{"formula": "Ti2GeO2", "sg": "I-4m2", "xc": "PBE+D3(BJ)", "V/N [Å³ per atom]": 16.1}
{"formula": "ordered HgS0.875Se0.125", "sg": "P3m1", "xc": "Stillinger-Weber (force field)", "V/N [Å³ per atom]": 25.5}
{"formula": "RuGe", "sg": "Pnma", "xc": "PET-OMat-S (machine-learned potential)", "V/N [Å³ per atom]": 15.0}
{"formula": "white tin (Sn)", "case": "2 GPa", "xc": "GGA-PBEsol", "V/N [Å³ per atom]": 25.9, "observed": "Sn (I41/amd) at ambient pressure: volume = 27.06 Å³/atom (298 K, diffraction)"}
{"formula": "cubic CdSe", "sg": "F-43m", "case": "+1% uniaxial strain parallel to [110]", "xc": "DFT-LDA", "V/N [Å³ per atom]": 27.3, "observed": "unstrained CdSe (P63mc): volume = 28.05 Å³/atom (diffraction)"}
{"formula": "Co3NiSi8", "sg": "Cmmm", "case": "5 GPa", "xc": "optB88-vdW", "V/N [Å³ per atom]": 12.6}
{"formula": "Ta2Nb3C2N3", "sg": "Amm2", "xc": "SevenNet-0 (machine-learned potential)", "V/N [Å³ per atom]": 11.3}
{"formula": "YHg", "sg": "Pm-3m", "case": "biaxial ε∥ = -2%, (001) plane", "xc": "r²SCAN", "V/N [Å³ per atom]": 25.1, "observed": "unstrained YHg (Pm-3m): volume = 24.96 Å³/atom (diffraction)"}
{"formula": "TiAl", "sg": "R-3m", "xc": "DFT-LDA", "V/N [Å³ per atom]": 15.7}
{"formula": "Ge3SnO8", "sg": "P2/m", "xc": "r²SCAN", "V/N [Å³ per atom]": 10.0}
{"formula": "ordered Ga0.75Al0.25P0.5As0.5", "sg": "Pm", "xc": "GGA-PBE", "V/N [Å³ per atom]": 22.2}
{"formula": "LiNbO3", "sg": "Cmcm", "xc": "RPBE", "V/N [Å³ per atom]": 14.9, "observed": "LiNbO3 (R3c): volume = 10.62 Å³/atom (diffraction)"}